{"formula": "orthorhombic zirconium titanate", "sg": "Pmn21", "case": "+2% (001) biaxial strain", "xc": "GGA-PBEsol", "computed band gap [eV]": 3.21, "experiment": "unstrained ZrTiO4 (alloy, Pbcn): band gap = 3.65 eV (diffuse reflectance at room temperature)"}
{"formula": "hexagonal Mn3Ni3AsP2", "sg": "P-62m", "xc": "r²SCAN", "remark": "not the ground state", "computed band gap [eV]": 0.00}
{"formula": "orthorhombic Ge2N2O", "sg": "Cmc21", "xc": "GGA-PBE", "computed band gap [eV]": 2.58}
{"formula": "cubic double perovskite strontium zinc tungstate", "case": "P = 2 GPa", "xc": "HSE06@PBE", "computed band gap [eV]": 4.87}
{"formula": "trigonal Au3In", "sg": "P-3m1", "xc": "PBEsol+SOC", "computed band gap [eV]": 0.00}
{"formula": "CrSe2", "sg": "P63/mmc", "case": "+1% biaxial strain in the (0001) plane", "xc": "GW (G₀W₀@PBE)", "computed band gap [eV]": 0.75, "experiment": "CrSe2 (1H (trigonal prismatic) monolayer, P63/mmc): band gap = 0.75 eV (monolayer, film, nanostructure, scanning tunneling spectroscopy)"}
{"formula": "orthorhombic TaMo3As4", "sg": "Cmc21", "case": "applied [001]–[010] shear of +6.75%", "xc": "SCAN", "computed band gap [eV]": 0.00}
{"formula": "orthorhombic ScNbZr2F6", "sg": "Amm2", "case": "P = 3 GPa", "xc": "PBEsol0", "computed band gap [eV]": 0.00}
{"formula": "rhombohedral MgZnO2", "sg": "R-3m", "case": "-2.25% strain along the [0001] axis, no transverse cell relaxation", "xc": "HSE06@PBE", "computed band gap [eV]": 4.68, "experiment": "Mg0.5Zn0.5O (alloy): band gap = 4.5 eV (film, metastable solid solution)"}
{"formula": "tetragonal In5AlP6", "sg": "P-4m2", "case": "[001] axis strained uniaxially by -1.2%", "xc": "HSE06@PBE", "computed band gap [eV]": 1.48}
{"formula": "Zn2SSe", "sg": "P63mc", "case": "+3% biaxial strain in the (0001) plane, other dimensions held", "xc": "HSE06@PBE", "computed band gap [eV]": 2.18}
{"formula": "orthorhombic MgSnO2", "sg": "Ama2", "case": "at the lattice parameters of MgZnO2", "xc": "GGA-PBE", "computed band gap [eV]": 0.00}
{"formula": "orthorhombic Sc2In3Al3N8", "sg": "Cmm2", "case": "applied [100]–[001] shear of +0.75%", "xc": "HSE", "computed band gap [eV]": 2.63}
{"formula": "monoclinic Ge2SSe3", "sg": "C2", "xc": "GW (G₀W₀@PBE)", "computed band gap [eV]": 2.71}
{"formula": "AlNbAs2Br2", "case": "2D form, strained +1.6% along both in-plane axes", "xc": "HSE06@PBE", "computed band gap [eV]": 1.17}
{"formula": "orthorhombic chromium sulfide bromide", "sg": "Pmmn", "xc": "HSE03", "computed band gap [eV]": 1.52, "experiment": "optical gap = 1.34 eV (295 K, exciton resonance from polarised reflectance)"}
{"formula": "tetragonal Li2NbSe2", "sg": "P-4m2", "xc": "BLYP", "computed band gap [eV]": 0.00}
{"formula": "hexagonal Cs3CuO", "sg": "P63/mmc", "case": "[1-100] axis strained uniaxially by +1%", "xc": "HSE", "computed band gap [eV]": 2.41}
{"formula": "Sn2Si3Ge5", "sg": "I-4m2", "case": "+2.4% biaxial strain in the (001) plane", "xc": "GGA-PBEsol", "computed band gap [eV]": 0.00}
{"formula": "rhombohedral NaHNb2O6", "sg": "R3", "xc": "r²SCAN", "computed band gap [eV]": 3.22}
{"formula": "kappa-alumina", "xc": "HSE06@PBE", "computed band gap [eV]": 6.71, "experiment": "Al2O3 (α, R-3c): band gap = 8.8 eV (direct)"}
{"formula": "trigonal BeZnSeTe", "sg": "P3m1", "xc": "HSE06@PBE", "computed band gap [eV]": 2.09}
{"formula": "trigonal GeSi3O8", "sg": "P3", "xc": "HSE", "computed band gap [eV]": 6.62}
{"formula": "tetragonal lanthanum tantalate", "sg": "P-4m2", "case": "P = 2.5 GPa", "xc": "GW (G₀W₀@PBE)", "computed band gap [eV]": 3.12}
{"formula": "rhombohedral CdNiO2", "sg": "R-3m", "case": "-1.2% (0001) biaxial strain", "xc": "PBE+U", "computed band gap [eV]": 0.50}
{"formula": "rhombohedral K2ClBr", "sg": "R-3m", "case": "-0.5% (0001) biaxial strain", "xc": "HSE06@PBE", "computed band gap [eV]": 5.71}
{"formula": "rhombohedral CdHgS2", "sg": "R3m", "case": "under biaxial strain of +2.4% in the (0001) plane, other dimensions fixed", "xc": "HSE06@PBE", "computed band gap [eV]": 0.89}
{"formula": "orthorhombic InAlAsP", "sg": "Pmn21", "case": "at the lattice parameters of InGaAsP", "xc": "HSE06@PBE", "computed band gap [eV]": 2.04}
{"formula": "tetragonal CsNaPdI2Br4", "sg": "I-4m2", "xc": "r²SCAN", "computed band gap [eV]": 0.64}
{"formula": "monoclinic MnNbO2S2", "sg": "Pm", "case": "P = 8 GPa", "xc": "rSCAN", "computed band gap [eV]": 0.00}
{"formula": "cubic hafnium oxide", "sg": "Fm-3m", "xc": "B3LYP", "computed band gap [eV]": 5.84, "experiment": "HfO2 (phase not stated): band gap = 5.6 eV (approximate, gate dielectric)"}
{"formula": "orthorhombic LuRhCo", "sg": "Imma", "case": "-1.5% (001) biaxial strain", "xc": "GGA-PBEsol", "computed band gap [eV]": 0.00}